Calculated properties

Calculations on LuP2O4Cl in #123 with PBEsol (remark: without LO-TO splitting) yield a highest zone-center phonon frequency of 597 cm⁻¹.
Calculations on CsInW2O8 in P-3m1 with r2SCAN yield a density of 5.043 g/cm³, a mean distance to the nearest neighbour of 1.922 Å, a lattice constant a of 5.900 Å, a lattice constant c of 8.121 Å and a mean distance from the Cs site to its 20 nearest neighbours of 3.641 Å.
Calculations on TaFePtPd in #119 (-1% biaxial strain in the (001) plane) with PET-OMat-S (machine-learned potential) yield an energy relative to the unstrained cell of 2.559 meV/atom and a mean in-plane stress, positive in tension of -2.829 GPa.
With PBEsol, we obtain for Ge2Sn3 in #160 (+1.5% biaxial strain in the (0001) plane) (remark: without LO-TO splitting) a highest zone-center phonon frequency of 216 cm⁻¹.
Calculations on PtTeSe in #10 with r2SCAN+D3(BJ) yield a density of states within about 0.4 eV of the Fermi level of 0.315 states/eV per atom and a highest zone-centre vibration of the computed cell of 211.0 cm⁻¹.
Calculations on B2NP in #115 with PBEsol (remark: doubtful) yield a static dielectric constant of 10.5.
With SCAN, we obtain for W3VC2N2 in R-3m a density of states within about 0.2 eV of the Fermi level of 0.604 states/eV per atom.
With RPA@r2SCAN, we obtain for NaLiBaSnO4 in #82 an energy of mixing from Li2BaSnO4 and Na2BaSnO4 in the I-42m structure of -16.61 meV/atom.
With r2SCAN, we obtain for InGaAl2N4 in #38 (-0.5% biaxial strain in the (001) plane) a volume of 11.8 Å³ per atom.
With PBEsol, we obtain for SnGe in #8 a density of states within about 0.2 eV of the Fermi level of 0.133 states/eV per atom.
With LDA (VWN), we obtain for CsRbMg2As2 in #99 a computed band gap of 0.85 eV.
Calculations on V2TiWS8 in #25 with r2SCAN yield a net magnetic moment of 0.14 μB per atom.
Calculations on FeCoAl2 in #225 with BEEF-vdW yield a lowest optical phonon at the zone centre (negative if imaginary) of 241.3 cm⁻¹.
With HSEsol, we obtain for Heusler Co2FeSi (-3.6% uniaxial strain along [001]) a lowest optical phonon at the zone centre (negative if imaginary) of 265.5 cm⁻¹.
With N12, we obtain for PdPtAgGa in #139 a volume of 15.2 Å³ per atom.
Calculations on Sr2MgMoO6 in #87 with r2SCAN+D3(BJ) yield a volume of 12.2 Å³ per atom. Experiment gives Sr2MgMoO6 (P-1) a volume of 12.27 Å³/atom (diffraction).
With MACE-MPA-0 (machine-learned potential), we obtain for Tl3ClBr2 in P-3m1 a volume of 37.5 Å³ per atom.
With LDA, we obtain for Sc2Rh4Cu2B in #139 a density of states within about 0.2 eV of the Fermi level of 0.294 states/eV per atom.
Calculations on In3GaB2P6 in #156 with r2SCAN-L yield a volume of 20.0 Å³ per atom.
With vdW-DF3-opt1, we obtain for SnGe2Si3N8 in R-3m a volume of 9.7 Å³ per atom.
Calculations on MnIr3 in P4/mmm (+1.5% biaxial strain in the (110) plane) with MS1 (remark: not the ground state) yield a density of states within about 0.4 eV of the Fermi level of 0.963 states/eV per atom and a largest spin moment on one atom of 3.137 μB.
Calculations on LiRuF6 in #149 with r2SCAN yield a largest spin moment on one atom of 1.832 μB.
With PET-OMAD-S (machine-learned potential), we obtain for infinite-layer SrCuO2 (+1.6% biaxial strain in the (001) plane, other dimensions held) (remark: without LO-TO splitting) a highest zone-center phonon frequency of 449 cm⁻¹. Measurements on unstrained SrCuO2 (Cmcm) find a highest zone-centre phonon of 580 cm⁻¹ (single crystal, polarized far-infrared reflectivity fit).
Calculations on La2Pd2GeAs in P-6m2 (at 4 GPa) with HSEsol+SOC yield a computed band gap of 0.00 eV.